compound & symmetry & method & energy of formation [eV per atom] & experiment \\
\hline
Ba$_{4}$SiBr$_{4}$ & C2/m & r²SCAN+rVV10 & -1.9 & - \\
Sr$_{3}$LaMn$_{2}$O$_{8}$ & Amm2 & r²SCAN+U & -2.9 & - \\
Cu4Au3 & I4/mmm & r2SCAN & 0.0 & - \\
ErTmAg2S4 & P2/m & r²SCAN+rVV10 & -1.5 & - \\
EuDyPd$_{2}$In$_{4}$ & Amm2 & r2SCAN & -0.7 & - \\
Ga$_{2}$ThCl$_{6}$ & P2$_{1}$/c & r²SCAN+rVV10 & -1.7 & - \\
CoPdSb$_{2}$ & P$\bar{3}$m1 & r2SCAN & -0.2 & - \\
SrPdSn$_{2}$Ge & I4mm & r2SCAN & -0.6 & - \\
NaLiSn$_{2}$I$_{6}$ & R3 & r²SCAN+rVV10 & -0.9 & - \\
Cs$_{2}$TlAsCl$_{6}$ & P2$_{1}$/c & r²SCAN+rVV10 & -1.6 & - \\
NiMn$_{3}$(PO$_{4}$)$_{4}$ & Pm & r²SCAN+U & -2.2 & - \\
Sr$_{2}$AmO$_{4}$ & Pbam & r2SCAN & -3.1 & - \\
CH6N5NaO3 & C2/c & r²SCAN+rVV10 & -0.5 & - \\
Ca$_{5}$Sn$_{2}$Sb & I4/mcm & r2SCAN & -0.9 & - \\
Sn2O(SO4) & P-421c & r2SCAN & -1.5 & - \\
Tl3AgTe2 & P21/c & r²SCAN+rVV10 & -0.3 & formation enthalpy -147.3 kJ/mol (298 K, EMF) \\